Calculated properties

Within DFT-HSE06, TmPtP (P-6m2) is found to have a mean density of states in a window of roughly ±0.2 eV centred on E_F of 1.238 states/eV per atom, a spin polarisation of the electronic states near the Fermi level of -79.26 % and a largest atomic spin magnetic moment of 1.381 Bohr magnetons.
Within DFT-r2SCAN, a (110)-oriented surface of ordered Rb₀.₅K₀.₅Cl (Fm-3m, cubic) (8.1 Å thick layer) is found to have a γ_surf of 0.22 J m-2.
Hf2Zr7TiZn10 (I4mm) was studied in PET-OMat-S (machine-learned potential), where its aggregate shear-wave velocity V_S equals 2.266 km s⁻¹ and its Debye temperature from elastic constants equals 287.8 K.
Within DFT-r2SCAN, neutral Mg on the Co site in Mg₂CoH₅ (P4/nmm, tetragonal) (cell size N_atoms = 32) (remark: doubtful: the moment doesn't fit the electron count, so bands are partly filled on this k-mesh) is found to have a theoretical occupied-unoccupied gap of 0.000 eV.
Within PET-OMat-S (machine-learned potential), ordered Cd₀.₂Hg₀.₈Se₀.₈Te₀.₂ (I-4m2, tetragonal) (remark: without LO-TO splitting) is found to have a maximum zone-center phonon frequency (no LO-TO splitting) of 162 1/cm.
Within DFT-HSE06, ordered Hf₀.₅Ti₀.₅NiSi₀.₂₅Ge₀.₇₅ (Cm, monoclinic) is found to have an average distance from Si to its 4 nearest neighbors of 2.459 Å and an average distance from Ge to its 4 nearest neighbors of 2.465 Å.
The (10-10) surface of NbIrIn (P-62m) (20.0 Å film) was studied in DFT-HSE06, where its mean density of states in a window of roughly ±0.2 eV centred on E_F equals 0.374 states/eV per atom.
Within PET-MAD-S 1.6 (machine-learned potential), a neutral Ga vacancy in Ca2Pd3Ga (R-3m) (24-atom cell, from the pure elements) is found to have a defect formation energy of 2.37 eV.
Within DFT-HSE06, a neutral Co vacancy in Nb₂RhCo₂ (P4/mbm, tetragonal) (cell size N_atoms = 30) is found to have a mean density of states in a window of roughly ±0.4 eV centred on E_F of 0.548 states/eV per atom.
Within MACE-MPA-0 (machine-learned potential), a (11-20)-oriented surface of Y₂BiTe (R-3m, rhombohedral) (6.6 Å thick layer) is found to have a γ_surf of 0.72 J m-2.
A (110)-oriented surface of Sc₂SbTe (P4/mmm, tetragonal) (8.7 Å thick layer) was studied in BEEF-vdW (remark: doubtful: it includes the strain energy of another functional's geometry), where its γ_surf equals 0.46 J m-2.
The (100) surface of GdCuOSe (P4/nmm) (3.9 Å film) was studied in HISS, where its largest atomic spin magnetic moment equals 6.896 Bohr magnetons.
Within HSEsol, a (010)-oriented surface of Ni₂Si (Pmmn, orthorhombic) (7.5 Å thick layer) is found to have a WF of 5.06 eV. Measurements on Ni2Si (Pnma) find a work function of 4.79 eV (polycrystal).
A (010)-oriented surface of GaNbO₄ (P2/c, monoclinic) (11.1 Å thick layer) was studied in DFT-PBEsol, where its γ_surf equals 1.15 J m-2.
A Co-for-Cu substitution in Cu₃TaS₃Te (R3m, rhombohedral) (1/12 substitution) was studied in DFT-PBEsol, where its net spin magnetisation per cell equals 2 Bohr magnetons and its largest atomic spin magnetic moment equals 1.532 Bohr magnetons.
Within DFT-r2SCAN, a (110)-oriented surface of V₂Al₃ (P4₁32, cubic) (9.4 Å thick layer) is found to have a WF of 4.27 eV.
Within DFT-HSE06, the (11-20) surface of SrLaPd2As2 (P-3m1) (8.6 Å film) is found to have a mean density of states in a window of roughly ±0.2 eV centred on E_F of 0.353 states/eV per atom.
Within Stillinger-Weber (force field), ordered Hg₀.₄Zn₀.₆Se₀.₈Te₀.₂ (Imm2, orthorhombic) is found to have a mean atomic volume of 25.8 Å³ per atom.
Within LAK, neutral Rh on the Pt site in Mg₅Rh₂Pt (Pbam, orthorhombic) (supercell size: 32 atoms, reference: pure elements) (remark: doubtful: it includes the strain energy of another functional's geometry) is found to have a defect formation energy of 0.79 eV.
SnGeS3 (P21/c) was studied in HISS, where its theoretical widest DOS gap near the Fermi level E_F equals 2.513 eV and its theoretical occupied-unoccupied gap equals 2.513 eV. Measurements on it find a band gap of 2.23 eV.
Neutral Al on the Mn site in CaMn₄Al₈ (I4/mmm, tetragonal) (cell size N_atoms = 26) was studied in DFT-PBEsol (remark: not the ground state; doubtful), where its mean density of states in a window of roughly ±0.4 eV centred on E_F equals 0.659 states/eV per atom.
A neutral B interstitial in TaWRu₆ (P4/mmm, tetragonal) (cell size N_atoms = 32) was studied in OFR2, where its mean density of states in a window of roughly ±0.4 eV centred on E_F equals 0.906 states/eV per atom.
A (11-20)-oriented surface of SrAuAs (P6₃/mmc, hexagonal) (8.9 Å thick layer) was studied in DFT (LDA) (remark: doubtful: it includes the strain energy of another functional's geometry), where its γ_surf equals 1.05 J m-2.
Within DFT-r2SCAN, a (110)-oriented surface of CaLaPdAu (F-43m, cubic) (5.1 Å thick layer) is found to have a γ_surf of 0.73 J m-2.